First-principles data

We ran r2SCAN on RbBaSb [P6$_{3}$/mmc, hexagonal] and found that its directional harmonic mean hole mass ⟨1/m$_{h}$*⟩⁻¹ is 0.204 m₀.
We ran PBEsol on ordered Ga$_{0.25}$Sc$_{0.5}$Al$_{0.25}$N [Pmmm, orthorhombic] and found that its directional harmonic mean hole mass ⟨1/m$_{h}$*⟩⁻¹ is 0.285 m₀, its VRH shear modulus G is 156.6 GPa, its Young's modulus (Voigt–Reuss–Hill average) is 379.1 GPa, its Hill-averaged Poisson ratio is 0.210 and its polycrystalline longitudinal elastic wave velocity v$_{l}$ is 9.280 km s⁻¹.
When BeCd$_{4}$Se$_{5}$ [I$\bar{4}$, tetragonal] is calculated with PBEsol, the directional harmonic mean hole mass ⟨1/m$_{h}$*⟩⁻¹ is 0.220 m₀, the VRH shear modulus G is 19.98 GPa, the Young's modulus (Voigt–Reuss–Hill average) is 53.61 GPa, the C$_{11}$ is 77.48 GPa and the C$_{12}$ is 42.11 GPa.
We ran vdW-DF3-opt2 on La$_{2}$Hf$_{2}$O$_{7}$ [C2/m, monoclinic] (remark: doubtful) and found that its directional harmonic mean hole mass ⟨1/m$_{h}$*⟩⁻¹ is 1.820 m₀.
When InB$_{3}$AsBi$_{3}$ [Amm2, orthorhombic] is calculated with HISS (remark: doubtful: the gap is so narrow that the bands may be inverted), the directional harmonic mean hole mass ⟨1/m$_{h}$*⟩⁻¹ is 0.066 m₀.
When SrSnSe$_{2}$ [R$\bar{3}$m, rhombohedral] is calculated with PBEsol, the directional harmonic mean hole mass ⟨1/m$_{h}$*⟩⁻¹ is 0.300 m₀, the VRH shear modulus G is 27.57 GPa, the Young's modulus (Voigt–Reuss–Hill average) is 69.85 GPa, the C$_{11}$ is 82.56 GPa and the C$_{12}$ is 25.26 GPa.
When Cu$_{2}$CdSiSeTe$_{3}$ [Cm, monoclinic] is calculated with r2SCAN, the directional harmonic mean hole mass ⟨1/m$_{h}$*⟩⁻¹ is 0.217 m₀.
We ran r2SCAN on In6PAs5 [P-4m2] (remark: doubtful: the gap is so narrow that the bands may be inverted) and found that its directional harmonic mean hole mass ⟨1/m$_{h}$*⟩⁻¹ is 0.046 m₀.
We ran PBEsol on Sr$_{2}$CdPAs [P2$_{1}$/m, monoclinic] and found that its directional harmonic mean hole mass ⟨1/m$_{h}$*⟩⁻¹ is 0.187 m₀, its VRH shear modulus G is 18.85 GPa, its Young's modulus (Voigt–Reuss–Hill average) is 49.69 GPa, its Hill-averaged Poisson ratio is 0.318, its polycrystalline longitudinal elastic wave velocity v$_{l}$ is 3.861 km s⁻¹ and its v$_{t}$ (polycrystal) is 1.995 km s⁻¹.
We ran r2SCAN on CuAu-ordered Ga$_{0.5}$Al$_{0.5}$N and found that its directional harmonic mean hole mass ⟨1/m$_{h}$*⟩⁻¹ is 0.550 m₀.
When ordered Ba$_{0.5}$Sr$_{0.5}$Al$_{1.5}$Ga$_{0.5}$O$_{4}$ [P3, trigonal] is calculated with rMS-RPBEl (remark: doubtful), the directional harmonic mean hole mass ⟨1/m$_{h}$*⟩⁻¹ is 2.577 m₀.
We ran HSE06 on AgCuCdGeSe$_{2}$S$_{2}$ [C2, monoclinic] and found that its directional harmonic mean hole mass ⟨1/m$_{h}$*⟩⁻¹ is 0.341 m₀ and its formation energy referenced to the I$\bar{4}$ phases of AgCuCdGeSe$_{4}$ and AgCuCdGeS$_{4}$ is 6.002 meV/atom.
We ran v2-sregTM on SnHfO$_{3}$ [R3m, rhombohedral] and found that its directional harmonic mean hole mass ⟨1/m$_{h}$*⟩⁻¹ is 0.884 m₀.
When ordered Sc$_{0.625}$Ga$_{0.375}$N [Pmmm, orthorhombic] is calculated with PBEsol, the directional harmonic mean hole mass ⟨1/m$_{h}$*⟩⁻¹ is 0.310 m₀, the VRH shear modulus G is 138.7 GPa, the Young's modulus (Voigt–Reuss–Hill average) is 340.4 GPa, the Hill-averaged Poisson ratio is 0.227 and the polycrystalline longitudinal elastic wave velocity v$_{l}$ is 8.574 km s⁻¹.
We ran r²SCAN+D3(BJ)-ATM on CsRbZnSe [F-43m] and found that its directional harmonic mean hole mass ⟨1/m$_{h}$*⟩⁻¹ is 0.966 m₀.
We ran r2SCAN on ordered ZnAl$_{0.75}$Ga$_{0.25}$PO [P1, triclinic] and found that its directional harmonic mean hole mass ⟨1/m$_{h}$*⟩⁻¹ is 0.838 m₀, its maximum phonon frequency at Γ (simulation cell) is 642.2 cm-1 and its formation energy referenced to the Pca21 phases of ZnGaPO and ZnAlPO is 0.166 meV/atom.
We ran MGGAC on Sr$_{3}$In$_{4}$O$_{9}$ [R32, rhombohedral] (remark: doubtful) and found that its directional harmonic mean hole mass ⟨1/m$_{h}$*⟩⁻¹ is 1.962 m₀.
We ran r²SCAN+rVV10 on ordered GaSBr$_{0.5}$I$_{0.5}$ [Pmm2, orthorhombic] (remark: doubtful) and found that its directional harmonic mean hole mass ⟨1/m$_{h}$*⟩⁻¹ is 0.467 m₀.
We ran PBEsol on LaPdSb [F$\bar{4}$3m, cubic] and found that its directional harmonic mean hole mass ⟨1/m$_{h}$*⟩⁻¹ is 0.186 m₀, its VRH shear modulus G is 37.06 GPa, its Young's modulus (Voigt–Reuss–Hill average) is 97.48 GPa, its C$_{11}$ is 153.7 GPa and its C$_{12}$ is 55.00 GPa.
When zinc-blende CdTe [F-43m] is calculated with PBEsol, the directional harmonic mean hole mass ⟨1/m$_{h}$*⟩⁻¹ is 0.133 m₀, the VRH shear modulus G is 14.10 GPa, the Young's modulus (Voigt–Reuss–Hill average) is 38.03 GPa, the C$_{11}$ is 53.23 GPa, the C$_{12}$ is 36.08 GPa and the C$_{44}$ is 19.68 GPa. In experiments on it, the hole mass is 0.72 mₑ (of the heavy hole), the shear modulus is 14.2 GPa, the Young's modulus is 37.3 GPa, the C11 is 53.5 GPa (300 K), the C12 is 36.1 GPa and the C44 is 19.94 GPa (zincblende, 298 K).
When LaAlCN$_{2}$O$_{2}$ [P3m1, trigonal] is calculated with PBEsol (remark: doubtful), the directional harmonic mean hole mass ⟨1/m$_{h}$*⟩⁻¹ is 1.543 m₀.
We ran r2SCAN on Fr$_{2}$KBiH$_{2}$F$_{4}$ [I4/mmm, tetragonal] and found that its directional harmonic mean hole mass ⟨1/m$_{h}$*⟩⁻¹ is 0.990 m₀.
When ordered LuI$_{0.5}$Cl$_{0.5}$Br$_{2}$ [P1, triclinic] is calculated with optB88-vdW (remark: doubtful), the directional harmonic mean hole mass ⟨1/m$_{h}$*⟩⁻¹ is 1.743 m₀.
We ran PBEsol on Rb$_{2}$AuI [R$\bar{3}$m, rhombohedral] (remark: doubtful) and found that its directional harmonic mean hole mass ⟨1/m$_{h}$*⟩⁻¹ is 4.828 m₀.
We ran r2SCAN on Na$_{2}$YInI$_{6}$ [R3, rhombohedral] (remark: doubtful) and found that its directional harmonic mean hole mass ⟨1/m$_{h}$*⟩⁻¹ is 3.380 m₀.
When KRbAg2O4 [Amm2] is calculated with TASK (remark: doubtful), the directional harmonic mean hole mass ⟨1/m$_{h}$*⟩⁻¹ is 3.604 m₀.
We ran PBEsol on Ba$_{2}$HgO$_{3}$ [R$\bar{3}$m, rhombohedral] and found that its directional harmonic mean hole mass ⟨1/m$_{h}$*⟩⁻¹ is 1.517 m₀, its VRH shear modulus G is 12.86 GPa, its Young's modulus (Voigt–Reuss–Hill average) is 36.09 GPa, its C$_{11}$ is 79.07 GPa and its C$_{12}$ is 43.69 GPa.
We ran LDA on Be$_{2}$LiGaSe$_{4}$ [I$\bar{4}$2m, tetragonal] and found that its directional harmonic mean hole mass ⟨1/m$_{h}$*⟩⁻¹ is 0.398 m₀.
When K$_{2}$H$_{2}$Te [C2/c, monoclinic] is calculated with PBEsol+SOC (remark: doubtful), the directional harmonic mean hole mass ⟨1/m$_{h}$*⟩⁻¹ is 1.822 m₀.
When BaSn$_{2}$Te$_{3}$ [P$\bar{3}$m1, trigonal] is calculated with revTPSS, the directional harmonic mean hole mass ⟨1/m$_{h}$*⟩⁻¹ is 0.222 m₀.
We ran r2SCAN on Na$_{2}$SCl$_{4}$IBr [I4, tetragonal] (remark: doubtful) and found that its directional harmonic mean hole mass ⟨1/m$_{h}$*⟩⁻¹ is 0.687 m₀.
We ran r2SCAN on rock salt BaTe [Fm$\bar{3}$m, cubic] (at a pressure of 0.5 GPa) and found that its directional harmonic mean hole mass ⟨1/m$_{h}$*⟩⁻¹ is 0.422 m₀.